{"compound": "AsO2Tl", "space_group": "#15", "method": "hybrid DFT (HSE06)", "calculated least direct gap [eV]": 2.95}
{"compound": "As2Ba2Cd", "space_group": "#139", "method": "hybrid DFT (HSE06)", "calculated least direct gap [eV]": 1.04}
{"compound": "Cu2MgS2", "space_group": "P41212", "method": "hybrid DFT (HSE06)", "calculated least direct gap [eV]": 3.18}
{"compound": "ClInO", "space_group": "#129", "method": "hybrid DFT (HSE06)", "calculated least direct gap [eV]": 2.09}
{"compound": "AlCl6Cs2Li", "space_group": "#225", "method": "hybrid DFT (HSE06)", "calculated least direct gap [eV]": 5.39}
{"compound": "AgZn2AlSe4", "space_group": "I-42m", "method": "hybrid DFT (HSE06)", "calculated least direct gap [eV]": 2.26}
{"compound": "Ba3O5Zr", "space_group": "#140", "method": "DFT (r2SCAN)", "calculated least direct gap [eV]": 3.22}
{"compound": "InSbO4", "space_group": "P-421m", "method": "hybrid DFT (HSE06)", "calculated least direct gap [eV]": 2.26}
{"compound": "rhombohedral GaLaO3", "space_group": "#167", "method": "hybrid DFT (HSE06)", "calculated least direct gap [eV]": 5.60, "expt.": "GaLaO3 (orthorhombic perovskite, Pnma): band gap 4.4 eV"}
{"compound": "Li2CaSiSe4", "space_group": "I-42m", "method": "hybrid DFT (HSE06)", "calculated least direct gap [eV]": 2.74}
{"compound": "B2O6PbSr", "space_group": "#148", "method": "hybrid DFT (HSE06)", "calculated least direct gap [eV]": 4.36}
{"compound": "B2O6SnZn", "space_group": "#148", "method": "DFT (r2SCAN)", "calculated least direct gap [eV]": 4.34}
{"compound": "Pb3V2O8Cl2", "space_group": "P2/c", "method": "hybrid DFT (HSE06)", "calculated least direct gap [eV]": 2.00}
{"compound": "GeLaO6Sb", "space_group": "#149", "method": "hybrid DFT (HSE06)", "calculated least direct gap [eV]": 5.72}
{"compound": "Cu2PbS4Si", "space_group": "#7", "system": "no spin", "method": "r2SCAN+rVV10", "calculated least direct gap [eV]": 1.74}
{"compound": "Y2TeS2", "space_group": "C2/c", "method": "hybrid DFT (HSE06)", "calculated least direct gap [eV]": 2.50}
{"compound": "Hf2InO8Sb", "space_group": "#12", "method": "hybrid DFT (HSE06)", "calculated least direct gap [eV]": 4.19}
{"compound": "O6Sn2Zr", "space_group": "#136", "method": "hybrid DFT (HSE06)", "calculated least direct gap [eV]": 4.26}
{"compound": "Ag2NaSe4Ta", "space_group": "#121", "method": "hybrid DFT (HSE06)", "calculated least direct gap [eV]": 2.93}
{"compound": "AsCa2Cl", "space_group": "#166", "method": "hybrid DFT (HSE06)", "calculated least direct gap [eV]": 2.13}
{"compound": "leiteite (As2O4Zn)", "method": "hybrid DFT (HSE06)", "calculated least direct gap [eV]": 5.03}
{"compound": "K6O5Zn2", "space_group": "#136", "method": "hybrid DFT (HSE06)", "calculated least direct gap [eV]": 2.83}
{"compound": "Na4O7V2", "space_group": "#15", "method": "hybrid DFT (HSE06)", "calculated least direct gap [eV]": 5.23}
{"compound": "SrOsO5", "space_group": "P21/c", "method": "hybrid DFT (HSE06)", "calculated least direct gap [eV]": 2.65}
{"compound": "NbSe2Br2", "space_group": "P-1", "method": "HSE06+D3", "calculated least direct gap [eV]": 1.84, "density [g/cm³]": 5.57, "energy above competing phases [meV/atom]": -33}
{"compound": "AlCsPo2", "space_group": "#140", "method": "hybrid DFT (HSE06)", "calculated least direct gap [eV]": 2.37}
{"compound": "CdI2O2Pb2", "space_group": "#12", "method": "r2SCAN+rVV10", "calculated least direct gap [eV]": 2.73}
{"compound": "BiFSr2", "space_group": "#123", "method": "hybrid DFT (HSE06)", "calculated least direct gap [eV]": 0.62}
{"compound": "CsCuH2O2", "space_group": "#14", "method": "hybrid DFT (HSE06)", "calculated least direct gap [eV]": 4.74}
{"compound": "Cl2Pb", "space_group": "#164", "method": "HSE06+D3", "calculated least direct gap [eV]": 4.05, "density [g/cm³]": 5.09, "energy above competing phases [meV/atom]": 91, "expt.": "Cl2Pb (Pnma): band gap 4.86 eV (probably a direct gap, at an unstated temperature, from optical spectra, on microcrystals embedded in NaCl); Cl2Pb (orthorhombic, Pnma): density 5.98 g/cm³ (298 K)"}
{"compound": "Ba4Bi2O", "space_group": "I4/mmm", "method": "hybrid DFT (HSE06)", "calculated least direct gap [eV]": 1.05}
{"compound": "Ag2HfCl6", "space_group": "P-31m", "method": "hybrid DFT (HSE06)", "calculated least direct gap [eV]": 4.13}